Calculated properties

AlScZr2 [P4mm]
functional: LDA
V/N: 20.1 Å³ per atom

PtCu [P63/mmc]
functional: r2SCAN
V/N: 13.6 Å³ per atom

LaAuO2 [R-3m]
functional: HSE06
V/N: 19.3 Å³ per atom

MnSiO3 [R-3]
functional: HISS
V/N: 9.4 Å³ per atom
experiment: MnSiO3 (P-1): volume = 11.50 Å³/atom (diffraction)

wurtzite ZnO [P63mc]
functional: PBEsol
V/N: 11.8 Å³ per atom
experiment: volume = 11.90 Å³/atom (293 K, diffraction)

Cd3ZnS3Te [R3m]
functional: vdW-DF
V/N: 27.7 Å³ per atom

Ta3NbRh4In2 [Amm2], under biaxial strain of +0.8% in the (010) plane
functional: r2SCAN
V/N: 17.0 Å³ per atom

K2Li2SeTe [P4mm]
functional: PBEsol
V/N: 26.4 Å³ per atom